At the rVV10 level, Br5 I1 Li2 Te1 (Cm, no. 8) shows a lowest optical phonon at the zone centre (negative if imaginary) of 56.76 cm⁻¹.

At the HSE06+BSE level, In1 O4 Sb1 (F4̄3m, no. 216) shows a binding energy of the lowest direct exciton of 1.289 eV.

At the PET-OMAD-S (machine-learned potential) level, Cu1 Mg3 Pd2 (P4/mmm, no. 123) shows an elastic constant C44 of 62.52 GPa, a Poisson's ratio (Hill average) of 0.350, a longitudinal speed of sound in a polycrystal of 4.464 km/s, a transverse speed of sound in a polycrystal of 2.142 km/s and an elastic Debye temperature of 288.1 K.

At the HSE12s+SOC level, Y3Au2Ga (P4/mmm) (+1.5% uniaxial strain along [100], other dimensions held) shows a density of states within about 0.2 eV of the Fermi level of 0.468 states/eV per atom, an energy relative to the unstrained cell of 2.095 meV/atom and a uniaxial stress, positive in tension of 1.779 GPa.

According to GGA-PBEsol, Fe5 Ga2 Ni1 (I4/mmm, no. 139) ((100) in-plane biaxial strain of -3%) has a density of states within about 0.2 eV of the Fermi level of 0.815 states/eV per atom, a spin polarisation near the Fermi level of -22.18 %, a largest spin moment on one atom of 2.279 μB, an energy relative to the unstrained cell of 27.71 meV/atom and a mean in-plane stress, positive in tension of -13.12 GPa.

At the LDA (VWN) level, WC-type HfS (P6̄m2, no. 187) ((112̄0) in-plane biaxial strain of +1.2%) shows a density of states within about 0.2 eV of the Fermi level of 0.068 states/eV per atom.

According to WC, Ba2 Hf2 O7 Sr1 (I4/mmm, no. 139) (remark: doubtful) has a hole mass (harmonic mean over directions) of 1.440 m_e.

According to r2SCAN+D3(BJ), ScV3O4Br4 (Fmm2) has a density of 4.353 g/cm³, a mean distance to the nearest neighbour of 2.157 Å, a lattice constant a of 6.896 Å, a lattice constant b of 7.593 Å, a lattice constant c of 16.94 Å and a mean distance from Sc to its 4 nearest neighbours of 2.086 Å.

At the r2SCAN+rVV10+SOC level, Cu1 Ge1 Ti2 (P4/mmm, no. 123) ((001) in-plane biaxial strain of +0.5%) shows a volume of 14.6 Å³/atom.

According to DFT-LDA, AlB2-type ScB₂ (P6/mmm, no. 191) ((0001) in-plane biaxial strain of -1.6%) has a volume of 9.3 Å³/atom. When unstrained ScB2 (P6/mmm) is measured, the volume is 10.08 Å³/atom (diffraction).

At the HSE06 hybrid DFT level, Ga3AlN2P2 (P3m1) shows a bulk modulus of 121 GPa.

According to GGA-PBEsol, Ca1 La1 Ru2 Sn2 (P4mm, no. 99) has a density of states within about 0.2 eV of the Fermi level of 0.657 states/eV per atom, a shear modulus (Hill average) of 32.75 GPa, a Young's modulus (Hill average) of 85.15 GPa, an elastic constant C11 of 141.7 GPa, an elastic constant C12 of 62.92 GPa and an elastic constant C13 of 34.87 GPa.

According to mBEEF, Ca1 Sn1 Te2 (R3̄m, no. 166) has an energy of formation of -0.97 eV/atom.

According to GGA-PBEsol, Cu4 S6 Si1 Sn1 (Cm, no. 8) ((001) in-plane biaxial strain of -3.6%) has an energy relative to the unstrained cell of 22.77 meV/atom and a mean in-plane stress, positive in tension of -5.566 GPa.

At the GGA-PBEsol level, H1 Na2 P1 S4 (Cm, no. 8) shows a hole mass (harmonic mean over directions) of 1.583 m_e, a shear modulus (Hill average) of 5.25 GPa, a Young's modulus (Hill average) of 13.91 GPa, a highest zone-centre vibration of the computed cell of 2282 cm⁻¹, a Poisson's ratio (Hill average) of 0.324 and a longitudinal speed of sound in a polycrystal of 3.237 km/s.

According to r2SCAN+D3(BJ), Be1 Cd2 Se4 Zn1 (R3m, no. 160) (remark: doubtful: it includes the strain energy of another functional's geometry) has an energy of formation of -0.72 eV/atom.

According to DFT-LDA, As1 In1 O4 (Cmmm, no. 65) has a bulk modulus of 193 GPa.

At the r2SCAN meta-GGA level, Hf1 N1 Sc1 (P6̄m2, no. 187) shows a volume of 15.4 Å³/atom.

At the rVV10 level, HfZrTiS6 (Cm) (+2.4% uniaxial strain along [010], other dimensions held) (remark: without LO-TO splitting) shows a top optical phonon of 329 cm-1.

At the GGA-PBEsol level, As1 Cs2 Sb1 Sr2 (P4mm, no. 99) shows an elastic Debye temperature of 131.1 K.

According to SevenNet-l3i5 (machine-learned potential), Cs3 F1 O4 S1 (P4̄3m, no. 215) has a bulk modulus of 24 GPa.

According to HSE06+D3(BJ), Au1 Cl1 Se1 (P1̄, no. 2) has a mean electron mass of 0.32 m_e.

According to r2SCAN meta-GGA, Al1 O4 V1 (F4̄3m, no. 216) has a volume of 21.0 Å³/atom.

At the r2SCAN meta-GGA level, Cd6 S3 Se2 Te1 (P3m1, no. 156) shows a hole mass (harmonic mean over directions) of 0.310 m_e.